First-principles data

GeMg2O6Ti in #146, -2% biaxial strain in the (0001) plane | PBE (remark: doubtful: the differences between the cells may be largely numerical noise or rounding) | mh* (harmonic average over directions): 1.357 m_e
ordered GaAs0.2Sb0.8 in #160, +2% biaxial strain in the (10-10) plane | PBE | average DOS within approximately ±0.2 eV of the Fermi level: 0.024 states/eV per atom
InNi3 in #139, on the lattice of TaNi3 | PBE | total magnetic moment per atom: 0.00 μB/atom
ordered Ba0.5Sr0.5TiO3 in #38, +2.4% biaxial strain in the (001) plane | PBEsol | calculated direct band gap: 2.280 eV; vs experiment: Ba0.5Sr0.5TiO3 (alloy, Pm-3m): smallest direct gap = 3.96 eV (film, optical transmittance)
CuLiO6Ta2 in #146 | PBE | calculated direct band gap: 1.136 eV
orthorhombic zinc monoantimonide in #61, -2% uniaxial strain along [100] | HSE06 | calculated band gap: 0.62 eV; vs experiment: unstrained ZnSb (Pbca): band gap = 0.5 eV (298 K)
NaPCrO4 in R-3 | r2SCAN | total magnetic moment per atom: 0.57 μB/atom
Ga2Li2Sr in #139, +2% biaxial strain in the (001) plane | PET-OMat-S (machine-learned potential) | E_strain: 3.067 meV/atom | mean biaxial stress (tension positive): 1.106 GPa
M-type lutetium tantalate in #15 | PBE | calculated direct band gap: 4.157 eV
B2MgO6Zr in #148, on the lattice of MgB2TiO6 | PBEsol | softest optical mode frequency at q = 0 (negative if unstable): 138.0 cm-1 | ε∞ (isotropic average): 3.700 | static refractive index n(0) averaged over directions: 1.924 | Δn (ne − no): -0.134
Nb2AgCu in P4mm | PET-MAD-S 1.6 (machine-learned potential) | GH: 27.25 GPa | VRH-averaged elastic modulus E: 76.76 GPa | single-crystal elastic constant C11: 161.6 GPa | single-crystal elastic constant C12: 159.1 GPa | single-crystal elastic constant C13: 102.6 GPa | single-crystal elastic constant C33: 208.2 GPa
AlLa2O6Sc in #87, -0.8% biaxial strain in the (001) plane | PBEsol | calculated direct band gap: 3.365 eV
ordered Cd0.25Zn0.75S0.75Se0.25 in #156 | PBEsol | V/N: 21.3 Å^3/atom
BeCdSSe in #156 | GW (G0W0 from PBE) | calculated band gap: 1.95 eV
ordered ZnSe0.5Te0.5 in #160 | PBEsol | single-crystal elastic constant C33: 104.4 GPa | single-crystal elastic constant C44: 22.38 GPa | isotropic Poisson ratio (VRH): 0.302 | polycrystalline longitudinal elastic wave velocity vl: 4.039 km s⁻¹ | polycrystalline shear wave velocity: 2.150 km s⁻¹ | Debye temperature from elastic constants: 244.1 K
ordered Si0.5Sn0.5 in #216 | GFN1-xTB (tight binding) | energy per atom referenced to the P-3m1 structure: 131.5 meV/atom
marcasite iron disulphide, +2% biaxial strain in the (001) plane, other dimensions held | r2SCAN (remark: without LO-TO splitting) | highest phonon wavenumber at q = 0 (without LO–TO splitting): 426 cm-1; vs experiment: unstrained FeS2 (Pnnm): highest zone-centre phonon = 455 cm⁻¹ (Raman scattering)
ordered NiSi0.25Ge0.75 in #6, +1.6% biaxial strain in the (010) plane | optB88-vdW | calculated band gap: 0.00 eV
β-beryllia | PBEsol | lattice parameter a: 4.614 Å | unit cell dimension c: 2.690 Å | crystal density: 2.901 g/cm3 | nearest-neighbor distance averaged over all atoms: 1.618 Å | distance from oxygen to the closest atom in its first coordination shell: 1.618 Å | distance from oxygen to the furthest atom in its first coordination sphere: 1.673 Å; vs experiment: a = 4.75, c = 2.74 Å (β, high-temperature phase, prepared at 2100 C, X-ray diffraction), density = 2.69 g/cm³ (β, tetragonal, theoretical density, high-temperature phase)
Hf2SSe3 in P3m1 | optB88-vdW | electron band mass: 0.47 m_e
PbCdTe2 in R3m | PBE | lattice parameter a: 4.706 Å | unit cell dimension c: 52.28 Å | crystal density: 5.712 g/cm3 | nearest-neighbor distance averaged over all atoms: 2.965 Å
HfO2 in P42/nmc, -2.4% uniaxial strain along [001] | HSE06@PBE | calculated band gap: 6.28 eV; vs experiment: unstrained HfO2 (monoclinic, P21/c): band gap = 5.8 eV
CHf4N3 in #12, C2/m order with 42% unlike pairs | PBEsol | V/N: 11.5 Å^3/atom
chromium metal in #225 | RPBE | average DOS within approximately ±0.2 eV of the Fermi level: 1.866 states/eV per atom | average Fermi velocity: 3.128 10⁵ m/s | structural energy difference ΔE relative to the bcc phase: 385.7 meV/atom
GaAl7As4Sb4 in Cm, +3% biaxial strain in the (100) plane, other dimensions held | HSE06@PBE | calculated direct band gap: 0.915 eV
ordered In0.6Al0.4P in #119, -1% biaxial strain in the (001) plane | PBEsol | lattice parameter a: 3.998 Å | unit cell dimension c: 28.87 Å | crystal density: 3.981 g/cm3 | nearest-neighbor distance averaged over all atoms: 2.451 Å | distance from phosphorus to the closest atom in its first coordination shell: 2.383 Å | distance from phosphorus to the furthest atom in its first coordination sphere: 2.526 Å
ordered Zr0.5Ti0.5O2 in #31, -2% biaxial strain in the (001) plane | PBE | V/N: 18.9 Å^3/atom
TiSe2O6 in P21/c, -3% biaxial strain in the (100) plane | r²SCAN+D3(BJ)-ATM | E_strain: 6.885 meV/atom | mean biaxial stress (tension positive): -2.829 GPa
Ba2HfO6Pb in #123 | PBE | single-crystal elastic constant C33: 239.1 GPa | single-crystal elastic constant C44: 70.76 GPa
GdLaPd4 in F-43m, +2% biaxial strain in the (001) plane | r2SCAN | largest local magnetic moment (spin contribution): 6.836 Bohr magnetons
Ga3MnSc in #123 | PBE | formation energy: -0.38 eV atom⁻¹
CsF6NiRb in #216 | PBEsol | V/N: 18.1 Å^3/atom